Task: estimate the GGA-PBE result for ReO3-type WO3 (+2% biaxial strain parallel to (001)).
Answer: volume 14.5 Å³ per atom
Measurements on unstrained WO3 (P21/c) find a volume of 13.22 Å³/atom (diffraction).

Q: What does GGA-PBEsol give for ZrTiO4 in Cmmm (at the lattice parameters of HfZrO4)?
A: The calculated smallest direct gap is 2.013 eV.
As measured, unstrained ZrTiO4 (alloy, Pbcn) has a band gap of 3.65 eV (diffuse reflectance at room temperature).

Q: What does GGA-PBEsol give for Zn2Cd2MgTe5 in Imm2?
A: The mean electron effective mass is 0.09 electron masses.

Q: What does rigid-ion Morse (force field) give for ZnCoO2 in P3m1 (-0.75% biaxial strain parallel to (0001)) (remark: not the ground state)?
A: The volume is 11.7 Å³ per atom.

Task: estimate the GGA-PBEsol result for LaScTa2O8 in Cm (+2% uniaxial strain along [100]).
Answer: energy relative to the unstrained cell 1.443 meV/atom and uniaxial stress, positive in tension 2.054 GPa

Task: estimate the GGA-PBEsol result for LiC in Immm.
Answer: formation energy 0.05 eV per atom
When it is measured, the formation enthalpy is -59.4 kJ/mol for Li2C2 (give or take 0.022, at 298 K, from the heat of hydrolysis).

Q: What does MACE-MPA-0 (machine-learned potential) give for ScInO3 in R3c (+0.5% biaxial strain in the (10-10) plane)?
A: The energy relative to the unstrained cell is 0.496 meV/atom and the mean in-plane stress, positive in tension is 1.255 GPa.

Q: What does GGA-PBE give for Al5Cu4Ni in C2/m?
A: The density is 5.364 g/cm³, the mean distance to the nearest neighbour is 2.456 Å, the lattice constant a is 12.02 Å, the lattice constant b is 4.055 Å, the lattice constant c is 6.816 Å and the β of the conventional cell is 123.5 °.

Q: What does GW (G₀W₀@PBE) give for GeSi7 in Pmm2?
A: The calculated band gap is 1.01 eV.

Q: What does GGA-PBEsol give for orthorhombic tridymite (SiO2) in C222_1 (uniaxial [010] strain of +1.5%)?
A: The energy relative to the unstrained cell is 0.586 meV/atom and the uniaxial stress, positive in tension is 1.005 GPa.

Q: What does GGA-PBEsol give for AlSrGeH in P3m1?
A: The elastic constant C13 is 23.08 GPa, the elastic constant C33 is 60.26 GPa, the elastic constant C44 is 43.03 GPa, the Poisson's ratio (Hill average) is 0.183, the longitudinal speed of sound in a polycrystal is 5.101 km/s and the transverse speed of sound in a polycrystal is 3.177 km/s.

Task: estimate the GGA-PBE result for Zr2Ge2SeO in P4mm (remark: without LO-TO splitting).
Answer: highest zone-center phonon frequency 323 cm⁻¹